Task: estimate the MS1 result for Cu4Zn2SiGeS8 (space group Amm2) (remark: doubtful: it includes the strain energy of another functional's geometry).
Answer: ΔE_f -0.47 eV/atom

Q: What does r2SCAN give for Ta₄Pd₃Au (space group Pm, #6)?
A: The density of electronic states g(E) within roughly 0.2 eV on either side of the Fermi level is 0.643 states/eV per atom.

Q: What does HSE06 give for IrRh₇ (space group Fm3̄m, #225)?
A: The atomic volume is 13.5 Å³/atom.

Q: What does r2SCAN give for HfCo2P2 (space group I4/mmm)?
A: The net spin moment is 0.26 Bohr magnetons per atom.

Task: estimate the HSE06 result for Mg₃SnSe₂Te₂ (space group R3m, #160) (+1.2% biaxial strain in the (11-20) plane).
Answer: calculated energy gap 0.78 eV

Q: What does DD-r2SCANH give for C₄H₁₁NO₂ (space group P2₁/c, #14) (at 4.5 GPa)?
A: The calculated smallest direct gap is 9.080 eV.

Task: estimate the MACE-MPA-0 (machine-learned potential) result for Cs₂PtCl₄IBr (space group I4mm, #107) (remark: without LO-TO splitting).
Answer: highest phonon wavenumber at q = 0 (without LO–TO splitting) 301 cm-1

Task: estimate the rVV10 result for CO2 (space group P42/mnm) (at 1 GPa).
Answer: atomic volume 12.9 Å³/atom
As measured, CO2 (Pa-3) at ambient pressure has a volume of 14.82 Å³/atom (150 K, diffraction).

Q: What does PBEsol give for Pb₂CdSeTe₂ (space group I4/mmm, #139)?
A: The lowest q = 0 optical phonon frequency ν_opt (minus sign if imaginary) is -72.29 cm-1.

Task: estimate the CHGNet 0.3.0 (machine-learned potential) result for Gd₂Sn₂O₇ (space group C2/m, #12) (remark: without LO-TO splitting).
Answer: highest phonon wavenumber at q = 0 (without LO–TO splitting) 719 cm-1
Experiment gives Gd2Sn2O7 (Fd-3m) a highest zone-centre phonon of 741 cm⁻¹ (Raman).

Q: What does r2SCAN give for CsRbCu₄Cl₄I₂ (space group Pm, #6) (remark: doubtful)?
A: The directionally averaged hole effective mass (harmonic mean) is 2.908 m0.

Q: What does LAK give for RbYbSe₂ (space group P6₃/mmc, #194) (remark: 4f levels left out)?
A: The calculated energy gap is 2.62 eV.